formula, symmetry, case, measured, method, remark, volume [A^3/atom]
Sc3InN4, P21/m, -, -, DFT-PBE, -, 11.9
orthorhombic Ru4Rh2CoCuAl8, Cmmm, -, -, DFT-PBEsol, -, 12.9
hexagonal ZnS, -, started as wurtzite, volume = 19.81 Å³/atom (diffraction), DFT-r2SCAN, -, 19.6
orthorhombic Sc2SnO5, Cmcm, -, -, rigid-ion Morse (force field), -, 13.4
SnSiO4, Cmmm, -, -, DFT-PBE, -, 10.3
tetragonal RbLaHf2O6, P4/mmm, -, -, DFT-PBE, -, 14.2
tetragonal CuPt, P4/mmm, at 3 GPa, -, vdW-DF2, -, 15.1
monoclinic CoNiSi2, P21, -2% uniaxial strain along [100], -, DFT-PBEsol, -, 10.7
cubic Ni3AsF12, Im-3m, -, -, PBE+U, -, 14.4
tetragonal ThSbTe, P4/nmm, +1.5% biaxial strain in the (001) plane, -, DFT-PBEsol, -, 29.4
trigonal ordered MoSe1.5Te0.5, P3m1, -1.6% biaxial strain in the (0001) plane, -, PBE+D3(BJ), -, 20.2
tetragonal Sn4ZnS5, I4/mmm, -, -, r2SCAN+rVV10, -, 24.0
omega-phase Ti, -, +0.8% biaxial strain in the (11-20) plane, unstrained Ti (P63/mmc): volume = 17.66 Å³/atom (diffraction), DFT (LDA), -, 16.0
cubic NdO2, Fm-3m, at 4 GPa, -, PET-OMat-S (machine-learned potential), -, 14.8
rhombohedral Si5C3Ge2, R3m, at 2.5 GPa, -, CHGNet 0.3.0 (machine-learned potential), doubtful: it relaxed to a cell whose proportions differ from the given one's by over 8%, 13.3
monoclinic ScAgBr4, P2/m, -0.8% uniaxial strain along [001], -, vdW-DF-C09, -, 27.3